DFT results

| Crystal | Symmetry | System | Method | Formation enthalpy [eV/atom] | experimental value |
|---|---|---|---|---|---|
| Ir1 La1 Sc1 | #129 | - | r2SCAN+rVV10 | -0.74 | - |
| Mn2 Se6 Ta1 | #162 | - | r²SCAN | -0.74 | - |
| O32 Sb1 Si7 Sr16 | #1 | - | r2SCAN0 | -3.19 | - |
| wurtzite-stannite Cu2CdGeS4 | Pmn21 | - | HSE06 | -0.54 | - |
| Ge2 In1 O7 Tb1 | #5 | - | r²SCAN | -2.34 | - |
| inverse trirutile Mn₂TeO₆ | #136 | - | HSE06 | -1.48 | - |
| zircon-type yttrium arsenate | #141 | - | r2SCAN+rVV10 | -2.66 | - |
| Ga3O3N | R-3m | - | r²SCAN | -1.63 | - |
| barite-type barium selenate | - | - | r2SCAN+rVV10 | -1.93 | formation enthalpy -1.98 eV per atom |
| Rh2 W1 | #62 | - | r²SCAN | -0.26 | - |
| Co2 Si1 Zn1 | #123 | - | r²SCAN | -0.27 | - |
| BaIn | Pm-3m | no spin | r²SCAN | -0.52 | - |